{"formula": "InBN₂", "sg": "No. 156", "xc": "DFT (PBEsol)", "remark": "without LO-TO splitting", "ω_max(Γ) [cm^-1]": 1135}
{"formula": "Al₃B₄N₇", "sg": "No. 8", "xc": "GLLB-SC", "harmonic mean of the directional hole effective masses [m0]": 1.682}
{"formula": "Al₂NP", "sg": "No. 26", "xc": "r2SCAN meta-GGA", "calculated min. direct gap [eV]": 1.160}
{"formula": "Be₂Cd₄SeTe₅", "sg": "No. 25", "xc": "PET-MAD-S 1.6 (machine-learned potential)", "remark": "without LO-TO splitting", "ω_max(Γ) [cm^-1]": 440}
{"formula": "Hf2Ti3CN4", "sg": "R3m", "case": "-1% biaxial strain in the (0001) plane", "xc": "DFT (PBE)", "electronic density of states near the Fermi level (within about 0.2 eV) [states/eV per atom]": 0.364, "E_strain [meV atom⁻¹]": 3.417, "average in-plane stress (tensile positive) [GPa]": -5.105}
{"formula": "Sn₂ZrS₆", "case": "2D sheet, on the lattice of Sn2GeS6", "xc": "HSE06 hybrid DFT", "calculated min. direct gap [eV]": 2.122}
{"formula": "MgZn₃O₄", "sg": "No. 156", "xc": "DFT-LDA", "calculated min. direct gap [eV]": 1.150, "experiment": "MgZn3O4 (alloy, P63mc): band gap = 3.83 eV (film, optical absorption)"}
{"formula": "Co₄Cu₃Al₇", "sg": "No. 156", "xc": "DFT (PBE)", "unit-cell parameter a [Å]": 2.749, "c-axis length [Å]": 28.25, "theoretical density [g cm⁻³]": 5.526, "mean nearest-neighbour (NN) spacing [Å]": 2.472, "d_min(Al–first shell) [Å]": 2.431, "longest center-to-vertex distance in the Al coordination polyhedron [Å]": 2.851}
{"formula": "SiGe", "sg": "No. 166", "case": "-0.5% biaxial strain in the (11-20) plane", "xc": "GFN1-xTB (tight binding)", "remark": "without LO-TO splitting", "ω_max(Γ) [cm^-1]": 397, "experiment": "Si0.5Ge0.5 (diamond-type random alloy, Fd-3m): highest zone-centre phonon = 490 cm⁻¹ (film, 300 K, Raman scattering)"}
{"formula": "Mo₂PtAg", "sg": "No. 25", "case": "-2.4% uniaxial strain along [010]", "xc": "PET-OMat-S (machine-learned potential)", "volume [Å³/atom]": 15.7}
{"formula": "SnSi₇", "sg": "No. 215", "case": "+1.5% uniaxial strain along [110], other dimensions held", "xc": "GFN1-xTB (tight binding)", "remark": "without LO-TO splitting", "ω_max(Γ) [cm^-1]": 431}
{"formula": "rock-salt caesium chloride", "sg": "No. 225", "case": "at 4 GPa", "xc": "DFT (PBE)", "volume [Å³/atom]": 36.9, "experiment": "CsCl (Fm-3m) at ambient pressure: volume = 43.24 Å³/atom (diffraction)"}
{"formula": "AsRuO₃", "sg": "No. 160", "case": "-0.8% biaxial strain in the (0001) plane", "xc": "DFT-LDA", "volume [Å³/atom]": 12.4}
{"formula": "B2 CoTi", "xc": "r2SCAN meta-GGA", "calculated band gap [eV]": 0.00, "experiment": "band gap = 0 eV (a metal, no gap)"}
{"formula": "Ti4Se5Te3", "sg": "Pm", "case": "on the lattice of Mo4Se5Te3", "xc": "PBE+D3(BJ)", "electronic density of states near the Fermi level (within about 0.4 eV) [states/eV per atom]": 0.672}
{"formula": "Pb2TiSnO6", "sg": "Pmm2", "xc": "SevenNet-l3i5 (machine-learned potential)", "lowest q = 0 optical phonon frequency ν_opt (minus sign if imaginary) [cm^-1]": -65.30}